{"compound": "monoclinic Co₂PdTa₄Se₁₂", "space_group": "C2/m", "method": "r²SCAN+rVV10", "volume [Å^3/atom]": 21.4}
{"compound": "Cr2Ir", "space_group": "Fd-3m", "method": "r2SCAN", "volume [Å^3/atom]": 12.2}
{"compound": "tetragonal Fe₅IrSi₂", "space_group": "P4̄m2", "method": "r2SCAN", "volume [Å^3/atom]": 11.7}
{"compound": "cubic Nd₆₃Hf", "space_group": "Fm3̄m", "method": "r2SCAN", "volume [Å^3/atom]": 35.2}
{"compound": "orthorhombic MgPd₃", "space_group": "Imm2", "method": "r2SCAN", "volume [Å^3/atom]": 15.2}
{"compound": "wurtzite GaAs", "space_group": "P63mc", "method": "r²SCAN+rVV10", "volume [Å^3/atom]": 22.5, "expt.": "GaAs (F-43m): volume = 22.59 Å³/atom (diffraction)"}
{"compound": "Y4MgGa12", "space_group": "Im-3m", "method": "r2SCAN", "volume [Å^3/atom]": 19.4}
{"compound": "orthorhombic Ba₃Ag₄Bi₄", "space_group": "Immm", "method": "r2SCAN", "volume [Å^3/atom]": 30.4}
{"compound": "CaPd2Cu3", "space_group": "P6/mmm", "method": "r2SCAN", "volume [Å^3/atom]": 15.9}
{"compound": "monoclinic Cd₃₁TiO₁₆Te₁₆", "space_group": "C2", "method": "r2SCAN", "volume [Å^3/atom]": 23.8}
{"compound": "cubic double perovskite Ba₂YIrO₆", "method": "r2SCAN", "volume [Å^3/atom]": 14.6}
{"compound": "orthorhombic TmPt", "space_group": "Pnma", "method": "r2SCAN", "volume [Å^3/atom]": 20.9}
{"compound": "rhombohedral Ba₆ScCr(BO₃)₆", "space_group": "R3̄", "method": "HSE06", "volume [Å^3/atom]": 13.4}
{"compound": "chalcostibite copper antimony disulfide", "method": "HSE06", "volume [Å^3/atom]": 21.1, "expt.": "volume = 20.70 Å³/atom (diffraction)"}
{"compound": "tetragonal Sc₅GeTe₄", "space_group": "I4/m", "method": "r2SCAN", "volume [Å^3/atom]": 24.7}
{"compound": "trigonal BaSb₂O₆ (barium antimonate)", "space_group": "P3̄1m", "method": "r2SCAN", "volume [Å^3/atom]": 15.8, "expt.": "volume = 15.59 Å³/atom (294 K, diffraction)"}
{"compound": "monoclinic CoNi₃Si₄", "space_group": "Pm", "method": "PBEsol", "volume [Å^3/atom]": 11.7}
{"compound": "CuIn2PSe2", "space_group": "I-4m2", "method": "r²SCANh", "volume [Å^3/atom]": 24.9}
{"compound": "tetragonal Nb₅S₄", "space_group": "I4/m", "method": "r2SCAN", "volume [Å^3/atom]": 17.3}
{"compound": "YNiPb", "space_group": "Pnma", "method": "r2SCAN", "volume [Å^3/atom]": 21.1}
{"compound": "B2 ScPd", "method": "r2SCAN", "volume [Å^3/atom]": 17.9, "expt.": "volume = 17.69 Å³/atom (diffraction)"}
{"compound": "YIn2", "space_group": "I41/amd", "method": "r2SCAN", "volume [Å^3/atom]": 25.4}
{"compound": "orthorhombic Ba₃Bi₄", "space_group": "Fdd2", "method": "r²SCAN+rVV10", "volume [Å^3/atom]": 41.5}
{"compound": "GaAl2Sb3", "space_group": "Cc", "method": "r²SCAN+rVV10", "volume [Å^3/atom]": 28.9}
{"compound": "tetragonal SrAuIn₃", "space_group": "I4mm", "method": "r2SCAN", "volume [Å^3/atom]": 26.4}
{"compound": "orthorhombic SmPtGe₂", "space_group": "Immm", "method": "r2SCAN", "volume [Å^3/atom]": 19.8}
{"compound": "tetragonal Ag₃InGa₂₀S₃₂", "space_group": "I4̄2m", "method": "HSE06", "volume [Å^3/atom]": 22.9}
{"compound": "MoB3", "space_group": "R-3m", "method": "r2SCAN", "volume [Å^3/atom]": 9.1}
{"compound": "triclinic Ho₂CuGe₄O₁₂", "space_group": "P1̄", "method": "r²SCAN+rVV10", "volume [Å^3/atom]": 12.9, "expt.": "volume = 13.06 Å³/atom (diffraction)"}
{"compound": "orthorhombic SrYCuS₃", "space_group": "Cmcm", "method": "HSE06", "volume [Å^3/atom]": 21.8}
{"compound": "Zr4BN3", "space_group": "C2/m", "method": "r2SCAN", "volume [Å^3/atom]": 12.7}
{"compound": "orthorhombic TlSrPS₄", "space_group": "Pnma", "method": "r2SCAN", "volume [Å^3/atom]": 26.2, "expt.": "volume = 25.50 Å³/atom (293 K, diffraction)"}